ThSiO$_{4}$ in Ia$\bar{3}$d / r²SCAN / formation energy: -3.4 eV/atom; vs lab value: ThSiO4 (I41/amd): formation enthalpy -2118 kJ/mol (by oxide melt solution calorimetry)